DFT results

Crystal; Symmetry; Case; Functional; Remark; Result; lab value
rhombohedral BiAlO3; R3c; (11-20) surface, 8.0 Å film; PBEsol; -; CBM depth below vacuum 3.64 eV; -
zinc metastannate (ZnSnO3); C2/m, No. 12; (100) surface plane, thickness t = 12.6 Å; r2SCAN; -; CBM depth below vacuum 5.29 eV; -
AuZr2Se4; Fd-3m, No. 227; -; GFN1-xTB (tight binding); -; "near-Fermi-level density of states (DOS, window half-width ≈ 0.4 eV) 0.876 states/eV per atom; Hill shear modulus 16.01 GPa; Hill-averaged Young's modulus 44.82 GPa; c11 87.43 GPa; c12 68.22 GPa; c44 22.54 GPa"; -
Ta6C5Si; -; film with its surfaces parallel to the (100) planes, parent-cubic {110} orientation, with a thickness of about 10 Å; PBEsol; -; work function 4.00 eV; -
ordered GaTe0.5Se0.5; P3m1, No. 156; -; HSE06@PBE; -; calculated Eg^dir 0.746 eV; GaTe0.5Se0.5 (alloy, monoclinic, C2/m): band gap 1.8 eV (nanostructure, photoluminescence)
Ag3Li; P63/mmc, No. 194; -; r2SCAN; -; calculated VBM–CBM gap 0.00 eV; -
TaSiC2; R3m; (11-20) surface, 4.8 Å film; PBEsol; -; work function 4.53 eV; -
zinc(II) oxide (ZnO); F-43m, No. 216; -; r2SCAN; -; "lattice constant a 4.563 Å; mass per unit volume 5.690 g/cm³; mean nearest-neighbour distance 1.976 Å; Zn–neighbour distance averaged over the 4 closest atoms 1.976 Å"; "a = 4.47 Å (zinc-blende); ZnO (P63mc): density 5.66 g/cm³ (300 K)"
zinc-blende Sn0.5Ge0.5; -; (110) surface plane, 4.4 Å slab, dangling bonds saturated with H; PBEsol; -; CBM depth below vacuum 3.37 eV; -
GaBa3N3; -; film with its surfaces parallel to the (0001) planes, thickness: approx. 8 Å, indexing: ordered cell, substitution: Sc for outermost Ga; HSE06; -; calculated VBM–CBM gap 1.12 eV; -
Ti2PbCaO6; P4mm, No. 99; neutral Pb_Ca, pure-element reservoirs, 40-atom supercell; LDA; -; E_f 4.36 eV; -
NiCoFe2; P4/mmm, No. 123; Cu_Co, 12.5% Cu substitution; PBE; -; "lattice constant a 2.923 Å; lattice parameter c 5.414 Å; average of the 14 shortest interatomic distances from the doping site 2.640 Å; change in cell volume per atom 0.299 %"; -
Ge5SiAsP5; -; S_P (site 2 of 5) in a sheet, 20% S substitution; LDA; doubtful; work function 4.87 eV; -
rock-salt titanium monocarbide; Fm-3m, No. 225; -; r2SCAN; -; mean atomic volume 10.2 A^3/atom; volume 10.13 Å³/atom (diffraction)
In2Ga2As3Sb; Amm2; -; r2SCAN; -; calculated energy separation between the highest filled and lowest empty states 0.000 eV; -
ordered PbS0.5Se0.5; R-3m, No. 166; (11-20) surface plane, thickness t = 4.3 Å; HSE06; -; calculated Eg^dir 2.485 eV; bulk PbS0.5Se0.5 (alloy, Fm-3m): band gap 0.33 eV (300 K)
Nb6BiSb; Pm-3; -; PET-OMat-S (machine-learned potential); -; mean atomic volume 19.2 A^3/atom; -
gallium antimonide (GaSb); -; film with its surfaces parallel to the (110) planes, approx. thickness 11 Å, P instead of the outermost Sb; PBE; -; ionization potential (IP) 4.74 eV; -
HfNI; -; neutral Hf vacancy in a sheet, under -2% of biaxial strain in its plane, 24-atom cell; revPBE; doubtful; work function 5.30 eV; -
B20 manganese monosilicide; -; (001) surface plane, thickness t = 6.7 Å; WC; doubtful: it includes the strain energy of another functional's geometry; surface energy 2.40 J/m2; -
antifluorite potassium bromoplatinate; -; Te_Br, substitution level 1/24; MACE-MPA-0 (machine-learned potential); -; substitution energy E_sub 1.74 eV; -
ordered Ge0.375Si0.625; R3m, No. 160; neutral v_Ge (site 3 of 3), 32-site supercell, μ_Si at the Si-rich limit; PBE; -; E_f 3.22 eV; -
LaTaO4; Cmc21; N substituting for O (site 1 of 4), 6.25% N; PBE; -; "lattice constant a 3.989 Å; length of lattice vector b 14.98 Å; lattice parameter c 5.653 Å; average of the 2 shortest interatomic distances from the doping site 2.037 Å; change in cell volume per atom 0.111 %"; -
ZnMgCd4Se2Te4; P3m1, No. 156; -; PBEsol; -; "hole effective mass mh* harmonically averaged over directions 0.196 mₑ; formation energy referenced to the P3m1 phases of Cd2ZnSeTe2 and Cd2MgSeTe2 -20.77 meV atom⁻¹"; -
PdPtSi2; P21/m, No. 11; -; PET-MAD-S 1.6 (machine-learned potential); -; lowest zone-center optical phonon frequency (negative if imaginary) 57.95 1/cm; -
wurtzite InP; P63mc; -; PBE; -; calculated VBM–CBM gap 1.00 eV; InP (P63mc): band gap 1.42 eV (nanostructure, 300 K, photoluminescence)
Mo2S3Te; P3m1; neutral Mo vacancy (next to 3 S and 3 Te), 24-atom cell; r2SCAN+D3(BJ); -; "mean outward displacement of first-shell atoms from the defect site -0.045 Å; maximum host-atom displacement 0.175 Å"; -
aluminum (Al); -; film with its surfaces parallel to the (0001) planes, approx. thickness 12 Å, In instead of the outermost Al; r2SCAN; -; work function 3.68 eV; -
thallium bismuth selenide (TlBiSe2); R-3m, No. 166; -; PBE; -; "lattice constant a 4.317 Å; lattice parameter c 22.91 Å"; a = 4.24, c = 22.33 Å (rhombohedral)
ordered Cd0.5Hg0.5S0.5Se0.5; R3m, No. 160; -; HSEsol; -; calculated Eg^dir 0.673 eV; -
Ba3C; P63/mcm; -; RPBE; -; near-Fermi-level density of states (DOS, window half-width ≈ 0.4 eV) 0.961 states/eV per atom; -
PbPTe3; R-3, No. 148; ultrathin sheet, 1-layer; r2SCAN+rVV10; -; calculated Eg^dir 1.493 eV; -